First-principles data

HSE predicts that tetragonal Zn<sub>5</sub>AuCu<sub>2</sub> (space group #139) has a calculated band gap of 0.00 eV.
HISS+SOC gives 2H-MoTe2 (space group P63/mmc) a calculated band gap of 1.14 eV. In the lab, MoTe2 (P63/mmc) shows a band gap of 1.0 eV (2H, bulk, indirect).
HSE predicts that Cu2InGaSe2S2 (space group Fmm2) has a calculated band gap of 1.09 eV. In experiments on Cu2InGaSe2S2 (alloy, I-42d), the band gap is 1.56 eV (nanostructure, 295 K, optical absorption).
r²SCAN gives monoclinic WMoSiGe<sub>3</sub> (space group #8) (-1% [100] uniaxial strain) a calculated band gap of 0.00 eV.
HSE predicts that orthorhombic ordered GaAs<sub>0.25</sub>Sb<sub>0.75</sub> (space group #38) (lattice parameters set to In<sub>4</sub>AsSb<sub>3</sub> values) has a calculated band gap of 0.00 eV. In experiments on unstrained GaAs0.25Sb0.75 (alloy, F-43m), the band gap is 0.68 eV (polycrystal, 300 K, optical).
HSE predicts that monoclinic ScInS<sub>3</sub> (space group #11) has a calculated band gap of 2.71 eV.
rev-vdW-DF2 predicts that rhombohedral CaLaS<sub>2</sub> (space group #166) (lattice parameters set to CaYS<sub>2</sub> values) has a calculated band gap of 0.00 eV.
vdW-DF-cx gives orthorhombic Mo<sub>4</sub>RhPt<sub>3</sub> (space group #38) a calculated band gap of 0.00 eV.
DD-PBE0 predicts that Ag2HgCl2Br2 (space group C2) (+3.38% shear strain between [001] and [010]) has a calculated band gap of 3.30 eV.
LDA predicts that PbSe2 (space group I4/mcm) (at 1.5 GPa) has a calculated band gap of 0.00 eV.
LDA predicts that hexagonal Pt<sub>5</sub>In (space group #189) has a calculated band gap of 0.00 eV.
r²SCAN gives monoclinic LuWO<sub>4</sub> (space group #13) (pressurized to 5 GPa) a calculated band gap of 0.00 eV.
DD-PBE0 gives triclinic NbS<sub>2</sub>Br<sub>2</sub> (space group #2) a calculated band gap of 2.71 eV.
r²SCAN gives rhombohedral TlScTe<sub>2</sub> (space group #160) a calculated band gap of 0.27 eV.
r²SCAN predicts that hexagonal Zr<sub>4</sub>AlAsN<sub>2</sub> (space group #187) has a calculated band gap of 0.00 eV.
HSE predicts that trigonal In<sub>4</sub>N<sub>2</sub>PSb (space group #156) (lattice parameters set to In<sub>4</sub>N<sub>2</sub>PAs values) has a calculated band gap of 0.00 eV.